Simulation summary

## ZrCuGe (P4/nmm)
DFT-r2SCAN results
average volume per atom: 16 Å³/atom

## CuVO₃ (Cmcm)
DFT-PBEsol results
average volume per atom: 14 Å³/atom

## Hg₂Cd₂Se₃Te (Pm), (100)-plane biaxial strain: -1.5%
DFT-PBEsol results
average volume per atom: 29 Å³/atom

## Pd3Al2 (I4/mmm)
SCAN+rVV10 results
average volume per atom: 14 Å³/atom

## KAg₂PO₄ (I4̄2m)
r²SCAN+D4 results
average volume per atom: 14 Å³/atom

## SnSi3 (P-6m2)
PET-OMAD-S (machine-learned potential) results
average volume per atom: 23 Å³/atom

## HfCuGa (P6̄m2)
SevenNet-l3i5 (machine-learned potential) results
average volume per atom: 16 Å³/atom

## tantalum monoxide (P4/nmm), +2.4% [001] uniaxial strain
DFT-PBEsol results
average volume per atom: 11 Å³/atom
expt.: unstrained TaO (Fm-3m): volume 10.81 Å³/atom (diffraction)

## YSI (R3̄m)
PET-OMAD-S+D3(BJ) (machine-learned potential) results
average volume per atom: 29 Å³/atom

## Ga₅As₄Sb (I4̄m2)
DFT-HSE06 results
average volume per atom: 24 Å³/atom

## Ir₂ZnAl (Fm3̄m)
DFT-PBEsol results
average volume per atom: 13 Å³/atom

## HfZrSn₂S₈ (C2/m)
rVV10 results
average volume per atom: 23 Å³/atom